Relaxed structures from a DFT study of interstitial Cu in La2O3 (P-3m1)

They can include metastable forms and reference structures, such as a clean host or a free molecule. Learned potentials proposed many of the starting structures, and made any amorphous part.

A periodic cell (CuLa24O36, charge +1), relaxed in r2SCAN with forces of up to 0.17 eV/Å left:
61
Lattice="7.8705 0 -6.1266 -3.9353 6.8161 -6.1266 3.9353 6.8161 6.1266" pbc="T T T"
O 1.992 5.643 -8.385
O 3.919 9.047 -8.357
O 5.901 5.699 -8.293
La 3.94 4.518 -7.695
La 1.938 7.897 -7.721
La 5.769 7.967 -7.497
O 0.01 6.78 -6.32
O 1.992 3.431 -6.154
O 5.927 3.374 -6.155
O 3.845 6.853 -6.161
O -3.865 6.817 -6.118
O 5.758 10.197 -6.142
O 7.876 6.691 -5.998
La -0.006 9.259 -5.001
La 3.952 2.268 -4.663
La -2.012 5.635 -4.69
La 1.99 5.659 -4.72
La 7.85 9.034 -4.659
La 5.882 12.459 -4.687
La 7.916 2.215 -4.64
La 5.958 5.646 -4.648
La 3.859 9.074 -4.61
O 5.904 1.11 -4.019
O 0.001 4.578 -3.979
O 3.93 4.556 -4.008
O 5.871 7.941 -4.017
O 7.863 11.31 -4.022
O 3.913 11.351 -3.989
O 7.883 4.477 -3.947
O -1.789 7.916 -3.944
O 1.784 7.943 -3.945
Cu 0.004 7.305 -3.176
O 0.007 2.27 -2.203
O 3.926 2.309 -2.174
O 1.917 5.738 -2.202
O 5.91 5.675 -2.221
O 9.848 5.67 -2.166
O 3.938 9.07 -2.208
O 7.88 9.065 -2.221
O 1.93 12.463 -2.233
O -0.016 8.982 -1.91
La 1.968 1.084 -1.581
La 3.911 4.618 -1.626
La 0 11.305 -1.555
La 3.936 11.375 -1.553
La -0.016 4.529 -1.507
La 7.865 4.521 -1.523
La 5.918 7.936 -1.549
La 9.85 7.952 -1.533
La 2.077 7.985 -1.362
O 3.955 6.817 -0.071
O 1.963 3.413 -0.012
O 5.889 3.42 -0.012
O 7.842 6.81 -0.029
O 2.044 10.253 -0.027
La 1.925 5.67 1.513
La 5.906 5.684 1.457
La 3.963 9.13 1.503
O 3.925 4.501 2.145
O 1.985 7.959 2.121
O 5.917 7.951 2.13

A periodic cell (CuLa24O36, charge +1), relaxed in r2SCAN with forces of up to 0.19 eV/Å left:
61
Lattice="7.8705 0 -6.1266 -3.9353 6.8161 -6.1266 3.9353 6.8161 6.1266" pbc="T T T"
O 1.987 5.655 -8.355
O 3.95 9.06 -8.352
O 5.896 5.676 -8.278
La 3.95 4.528 -7.685
La 1.94 7.918 -7.686
La 5.856 7.968 -7.577
O -0.001 6.8 -6.369
O 5.951 3.366 -6.16
O 5.829 10.178 -6.164
O 1.951 3.434 -6.116
O -3.904 6.806 -6.115
O 3.891 6.82 -6.123
O 7.863 6.81 -6.061
O 1.944 10.206 -6.115
La -2.095 5.603 -4.753
La 2.084 5.603 -4.758
La -0.009 9.256 -4.778
La 3.964 2.247 -4.665
La 5.869 12.473 -4.669
La 7.919 2.221 -4.631
La 5.943 5.667 -4.633
La 7.836 9.044 -4.633
La 3.863 9.063 -4.623
O 5.919 1.114 -3.998
O 3.977 4.531 -3.99
O 7.887 4.507 -3.975
O -0.005 4.721 -3.957
O -1.809 7.854 -3.966
O 1.792 7.857 -3.968
O 5.859 7.942 -3.979
O 3.912 11.348 -3.998
O 7.835 11.312 -3.99
Cu -0.005 6.887 -3.379
O 0.009 2.303 -2.214
O 3.941 2.295 -2.215
O 1.959 5.689 -2.151
O 5.918 5.677 -2.186
O 9.826 5.688 -2.178
O -0.009 9.065 -2.155
O 3.901 9.077 -2.221
O 7.865 9.068 -2.184
O 1.93 12.484 -2.223
La 1.996 1.115 -1.553
La 3.931 4.57 -1.573
La -0.022 11.339 -1.563
La 3.925 11.397 -1.56
La -0.01 4.513 -1.463
La 7.876 4.521 -1.529
La 5.882 7.947 -1.531
La 9.85 7.966 -1.526
La 2.004 7.972 -1.446
O 1.977 3.383 0.011
O 7.861 6.814 0.011
O 3.945 6.883 -0.044
O 1.99 10.243 0.002
La 1.938 5.72 1.498
La 5.91 5.716 1.463
La 3.953 9.149 1.507
O 3.913 4.596 2.138
O 5.908 7.974 2.139
O 1.982 7.984 2.151

A periodic cell (CuLa24O36, atomic moments summing to 0.7 μB), relaxed in r2SCAN with forces of up to 0.16 eV/Å left:
61
Lattice="7.8705 0 -6.1266 -3.9353 6.8161 -6.1266 3.9353 6.8161 6.1266" pbc="T T T"
O 1.964 5.646 -8.36
O 5.783 5.623 -8.262
O 3.916 9.066 -8.343
La 3.884 4.49 -7.655
La 1.953 7.889 -7.676
La 5.816 7.949 -7.582
O 0.012 6.74 -6.283
O 3.863 6.847 -6.152
O 5.822 10.191 -6.168
O 5.906 3.349 -6.117
O 7.88 6.776 -6.047
La -0.017 9.308 -4.852
La 7.877 2.245 -4.662
La 3.962 2.256 -4.653
La 1.956 5.659 -4.653
La 5.929 5.657 -4.67
La 7.86 9.054 -4.651
La 5.888 12.464 -4.667
La -1.988 5.633 -4.633
La 3.888 9.072 -4.635
O 5.91 1.099 -3.989
O -0.007 4.446 -4.021
O 3.949 4.537 -4.018
O 7.877 4.508 -3.975
O 5.878 7.939 -4.011
O -1.909 7.96 -4.015
O 1.867 7.977 -3.999
O 3.926 11.343 -3.984
O 7.846 11.315 -4.007
Cu -0.021 7.254 -3.191
O 0.018 2.271 -2.161
O 3.949 2.277 -2.172
O 2.054 5.65 -2.176
O 5.935 5.684 -2.234
O 9.827 5.678 -2.182
O 7.876 9.047 -2.213
O 3.925 9.059 -2.219
O 1.959 12.485 -2.21
O -0.031 9.11 -2.147
La -0.006 4.606 -1.586
La 3.972 4.572 -1.588
La 1.982 1.105 -1.533
La 7.876 4.527 -1.536
La 5.9 7.944 -1.545
La 2.012 7.967 -1.456
La 9.859 7.958 -1.526
La 0.004 11.351 -1.529
La 3.925 11.352 -1.534
O 3.971 6.858 -0.058
O 1.971 10.21 -0.054
O 2.012 3.443 0.015
O 5.876 3.448 0.006
O 7.85 6.8 -0.005
O 5.909 10.197 -0.039
O 0.024 13.607 -0.013
La 1.932 5.683 1.482
La 5.939 5.702 1.469
La 3.965 9.053 1.495
O 3.934 4.606 2.146
O 1.977 7.95 2.146
O 5.932 7.949 2.171

A periodic cell (CuLa24O36, atomic moments summing to 0.8 μB), relaxed in r2SCAN with forces of up to 0.21 eV/Å left:
61
Lattice="7.8705 0 -6.1266 -3.9353 6.8161 -6.1266 3.9353 6.8161 6.1266" pbc="T T T"
O 5.885 5.65 -8.301
O 1.976 5.681 -8.311
O 3.917 9.093 -8.304
La 3.942 4.535 -7.664
La 1.949 7.95 -7.642
La 5.869 7.971 -7.627
O 5.93 3.379 -6.159
O -0.003 6.833 -6.236
O 5.852 10.238 -6.151
O 2.018 3.428 -6.128
O 3.942 6.81 -6.145
O 7.871 6.828 -6.057
O 7.846 13.598 -6.13
La -2.031 5.646 -4.691
La 2.051 5.668 -4.692
La -0.013 9.131 -4.653
La 7.87 9.077 -4.652
La 3.943 2.272 -4.643
La 7.852 2.263 -4.628
La 5.926 5.707 -4.645
La 3.937 9.121 -4.636
La 5.887 12.5 -4.641
O 5.892 1.127 -3.959
O 0.019 4.534 -3.994
O 3.968 4.548 -3.98
O 7.867 4.538 -3.98
O -2.018 7.966 -3.997
O 2.009 7.992 -4.003
O 5.893 7.97 -3.974
O 3.919 11.388 -3.961
O 7.85 11.35 -3.983
Cu 0.008 6.716 -3.101
O 0.007 2.257 -2.184
O 3.939 2.291 -2.192
O 2.007 5.676 -2.167
O 5.908 5.706 -2.2
O 9.812 5.692 -2.206
O 3.945 9.122 -2.177
O 7.876 9.081 -2.203
O -0.015 9.162 -2.158
O 1.953 12.505 -2.189
La 1.993 1.137 -1.519
La 0.014 4.473 -1.461
La 3.952 4.559 -1.525
La 7.855 4.551 -1.524
La 1.994 8 -1.506
La 5.902 7.967 -1.522
La 9.835 7.951 -1.522
La -0.025 11.387 -1.533
La 3.931 11.399 -1.521
O 1.959 3.407 -0.028
O 5.881 3.45 -0.016
O 7.868 6.825 -0.018
O 3.95 6.865 -0.025
O 1.967 10.248 -0.008
La 1.946 5.701 1.48
La 5.893 5.7 1.481
La 3.949 9.098 1.492
O 3.919 4.571 2.137
O 1.977 7.969 2.15
O 5.915 7.964 2.16

A periodic cell (CuLa24O36, charge +3), relaxed in DD-RSH-CAM with forces of up to 0.11 eV/Å left:
61
Lattice="7.8705 0 -6.1266 -3.9353 6.8161 -6.1266 3.9353 6.8161 6.1266" pbc="T T T"
O 3.953 9.053 -8.358
O 5.846 5.628 -8.263
O 1.877 5.669 -8.222
La 3.883 4.493 -7.654
La 2.066 7.928 -7.734
La 5.798 7.908 -7.505
O 3.807 6.906 -6.158
O 5.963 10.153 -6.242
O 5.979 3.3 -6.083
O -3.846 6.825 -6.073
O -0.074 7.014 -5.498
La 0.042 9.589 -5.414
La 3.981 2.227 -4.666
La 1.969 5.572 -4.714
La 6.004 5.64 -4.666
La 7.886 2.263 -4.638
La -2.107 5.569 -4.617
La 3.873 9.021 -4.605
La 7.846 9.057 -4.61
La 5.876 12.475 -4.627
O 3.963 4.519 -4.061
O -0.055 4.511 -4.031
O 5.868 7.933 -4.037
O 3.965 11.285 -3.963
O 5.901 1.106 -3.949
O 7.9 4.509 -3.943
O -1.86 7.875 -3.852
O 1.767 7.954 -3.941
O 7.775 11.319 -3.914
Cu -0.044 7.681 -3.713
O 1.935 5.687 -2.324
O 5.959 5.693 -2.278
O 0.008 2.253 -2.204
O 9.893 5.667 -2.165
O -0.032 8.79 -2.236
O 3.902 9.006 -2.227
O 7.874 9.055 -2.167
O 2.015 12.473 -2.142
O 3.939 2.304 -1.839
La 3.949 4.737 -1.754
La 1.865 1.093 -1.566
La -0.014 4.528 -1.565
La 7.914 4.518 -1.55
La 5.916 7.923 -1.572
La 0.005 11.224 -1.623
La 3.913 11.202 -1.592
La 9.848 7.94 -1.547
La 2.013 7.892 -1.394
O 3.946 6.784 -0.148
O 1.845 10.153 -0.108
O 1.885 3.503 0.002
O 6.022 3.532 -0.018
O 0.033 6.722 0.034
O 5.875 10.191 -0.021
O 7.869 6.809 0.055
La 1.938 5.696 1.535
La 5.998 5.712 1.511
La 3.964 9.074 1.517
O 3.985 4.548 2.095
O 1.981 7.962 2.134
O 5.947 7.97 2.192
